Calculated properties

At the r2SCAN meta-GGA level, Co₃Ni₈ (No. 12) shows a calculated bandgap energy of 0.00 eV.
According to r2SCAN meta-GGA, CaLaAlSn (No. 38) has a calculated bandgap energy of 0.00 eV.
At the MACE-MPA-0 (machine-learned potential) level, HfMn₃Mg₈ (No. 156) shows a cell volume per atom of 21.3 Å³/atom.
According to DFT (PBEsol), TaWMo₂C₄ (No. 156) has an average DOS within approximately ±0.2 eV of the Fermi level of 0.343 states/eV per atom.
According to HSE06 hybrid DFT, CoAuSn₆ (No. 148) has a heat of formation of 0.13 eV/atom.
At the r2SCAN meta-GGA level, CoNi₂Cu₃Al₆ (No. 6) shows a polycrystalline longitudinal elastic wave velocity vl of 6.622 km/s, an aggregate shear-wave velocity VS of 3.640 km/s and an elastic Debye temperature θD of 524.4 K.
At the DFT (PBEsol) level, CaGeTe₂ (No. 227) shows a cell volume per atom of 28.8 Å³/atom.
At the MACE-MPA-0+D3(BJ) (machine-learned potential) level, C₂H₆Hg₂O₆S₂ (No. 15) (remark: without LO-TO splitting) shows a highest phonon wavenumber at q = 0 (without LO–TO splitting) of 3087 cm-1.
According to DFT-LDA, Sc3C2Ge (P63/mmc) has an average DOS within approximately ±0.4 eV of the Fermi level of 0.585 states/eV per atom.
At the r2SCAN meta-GGA level, Sc2Ga4AlInO12 (C2) (+2% uniaxial strain along [100]) shows a cell volume per atom of 11.5 Å³/atom.
According to DFT (PBEsol), AgInTeSe (No. 5) has a cell volume per atom of 30.1 Å³/atom.
At the MACE-MPA-0 (machine-learned potential) level, Mn₄Co₈SnPb₃ (No. 221) (uniaxial strain ε = -1.6% along [001]) shows an energy difference ΔE with respect to the unstrained lattice of 1.207 meV atom⁻¹ and a uniaxial stress σ (positive in tension) of -1.735 GPa.
At the BEEF-vdW level, ZrNbMn₂ (No. 141) (antiferromagnetic order between adjacent (110) planes) shows an average DOS within approximately ±0.4 eV of the Fermi level of 0.886 states/eV per atom and a largest local spin magnetic moment μ_spin of 0.000 μ_B.
According to SevenNet-0 (machine-learned potential), CrVHfN₃ (No. 156) has an elastic constant C44 of 26.44 GPa, a Poisson's ratio (Hill) of 0.434, a polycrystalline longitudinal elastic wave velocity vl of 5.653 km/s, an aggregate shear-wave velocity VS of 1.935 km/s and an elastic Debye temperature θD of 306.8 K.
According to HSE06 hybrid DFT, Li₂HgSiSe₄ (No. 39) has a calculated bandgap energy of 2.68 eV.
At the GFN1-xTB (tight binding) level, anti-rutile Ti₂N (+2.4% biaxial (110) strain at constant perpendicular cell length) shows an energy difference ΔE with respect to the unstrained lattice of 17.91 meV atom⁻¹ and a mean in-plane stress (negative in compression) of 8.714 GPa.
At the HSE06 hybrid DFT level, hexagonal Al₄SiC₄ (at 4.5 GPa) shows a volumetric change of -2.328 %.
At the DFT-LDA level, Hf₅Hg₄Al (No. 123) shows a heat of formation of -0.26 eV/atom.
According to GAM, ordered InAs₀.₈₇₅Sb₀.₁₂₅ (No. 115) (+3.6% biaxial (001) strain at constant perpendicular cell length) has a calculated bandgap energy of 0.00 eV.
At the MACE-MPA-0 (machine-learned potential) level, ZrAgSi (I4/mmm) shows a lowest zone-center optical phonon frequency (negative if imaginary) of 80.79 cm-1.
According to HSE06 hybrid DFT, Au₂CdSiSe₄ (No. 121) has an average electron effective mass of 0.06 mₑ.
According to HSE06 hybrid DFT, Ti₃TaTl₂C₂ (No. 156) (at 6 GPa) has an average DOS within approximately ±0.2 eV of the Fermi level of 0.242 states/eV per atom.
At the DFT (PBEsol) level, Na₂HgF₆ (No. 225) shows a reflectivity at 589 nm of 37.10 %, a real refractive index (589 nm) of 1.433, an optical constant k at λ = 589 nm of 1.787, a real refractive index (193 nm) of 1.476 and an optical constant k at λ = 193 nm of 0.346.
According to HSE06 hybrid DFT, InBNSb (No. 156) has an average DOS within approximately ±0.2 eV of the Fermi level of 0.182 states/eV per atom.
At the r2SCAN meta-GGA level, Y₃Ni₃Zn₂N₂ (No. 166) shows an average DOS within approximately ±0.4 eV of the Fermi level of 0.415 states/eV per atom.
According to HSE06+D3, Sc4Se3Te3 (R-3m) (+1.5% biaxial strain in the (0001) plane) has a calculated bandgap energy of 1.27 eV.
At the MACE-MPA-0 (machine-learned potential) level, LiNi₅ (No. 155) (remark: without LO-TO splitting) shows a highest phonon wavenumber at q = 0 (without LO–TO splitting) of 453 cm-1.
According to optB88-vdW, Ag₂NiSnS₄ (No. 82) has a net spin moment of 0.00 μB per atom.
According to r2SCAN meta-GGA, FrCs₃H₄O₄ (No. 1) (P1-ordered, unlike-pair fraction 45%) has a calculated bandgap energy of 4.28 eV.
In the lab, C7H5NO5 (P-1) shows a volume of 9.91 Å³/atom (120 K, diffraction). According to r2SCAN+D4, C7H5NO5 (P-1) has a cell volume per atom of 9.6 Å³/atom.
At the PET-OMat-S (machine-learned potential) level, BaTiP2 (P4/nmm) shows an elastic constant C11 of 80.87 GPa, an elastic constant C12 of 82.17 GPa, an elastic constant C13 of 22.82 GPa, an elastic constant C33 of 87.79 GPa and an elastic constant C44 of 13.21 GPa.
At the HSE06 hybrid DFT level, Pb4SnSe2Te3 (R-3m) shows a calculated bandgap energy of 0.73 eV.